Computed values

HfRb₄SiS₆ (Cm), no spin / r2SCAN+rVV10 / formation energy per atom -1.5 eV atom⁻¹
lithium yttrium silicide LiY₂Si₂ (P4/mbm) / DFT (PBE) / atomic volume 21 A^3/atom
titanium germanide Ti₅Ge₃ (P6₃/mcm) / DFT (PBE) / atomic volume 16 A^3/atom [measured: volume = 16.06 Å³/atom (diffraction)]
cesium cobalt oxide CsCoO₂ (I4̄2d), transition: Néel / r2SCAN linear response, mean field / molecular-field Néel point from a linear-response calculation 855 K